First-principles data

With B3LYP, we obtain for In3AlO6 [R3] a calculated band gap E$_{g}$ of 3.75 eV.

With DFT-PBE, we obtain for Zn$_{2}$AsI [P3m1] a calculated band gap E$_{g}$ of 0.35 eV.

With vdW-DF, we obtain for a (110) film of NiAl (about 8 Å thick, with Fe for the outermost Al) a calculated band gap E$_{g}$ of 0.00 eV.

With HSE06@PBE, we obtain for a freestanding sheet of ordered WSe$_{0.5}$Te$_{1.5}$ [C2/m] (1L) a calculated band gap E$_{g}$ of 1.73 eV.

With HSE06@PBE, we obtain for a (100)-oriented surface of rutile tin dioxide [P4$_{2}$/mnm] (12.1-Å-thick slab) a calculated band gap E$_{g}$ of 2.74 eV. When bulk SnO2 (P42/mnm) is measured, the band gap is 3.6 eV (300 K, optical).

With DFT-PBE, we obtain for a (001)-oriented surface of Mg$_{2}$ZnO$_{3}$ (magnesium zinc oxide) [Immm] (18.1-Å-thick slab) a calculated band gap E$_{g}$ of 1.49 eV.

With DFT-HSE06, we obtain for In$_{2}$GaAlO$_{6}$ (indium gallium aluminum oxide) [R3] a calculated band gap E$_{g}$ of 3.55 eV.

Calculations on a freestanding sheet of BiSbTe$_{3}$ [R3m] (2L) with HSE06@PBE yield a calculated band gap E$_{g}$ of 0.69 eV.

With DFT-PBEsol, we obtain for a (11$\bar{2}$0)-oriented surface of CdHgSTe [R3m] (8.9-Å-thick slab) a calculated band gap E$_{g}$ of 0.95 eV.

With DFT-PBEsol, we obtain for a (001)-oriented surface of ordered Ge$_{0.5}$Si$_{0.5}$O$_{2}$ [P2$_{1}$/c] (4.7-Å-thick slab) a calculated band gap E$_{g}$ of 4.25 eV.

With r²SCAN+rVV10, we obtain for a (111) thin film of Sc-Pt compound ScPt$_{3}$ (slab thickness of about 9 Å) a calculated band gap E$_{g}$ of 0.00 eV.

With vdW-DF-cx, we obtain for a freestanding sheet of WSSe [Cm] (1L) a calculated band gap E$_{g}$ of 1.78 eV. Experimentally, WSSe (P3m1) has an optical gap of 1.89 eV (film, 1 layer, 4 K, reflectance contrast and photoluminescence).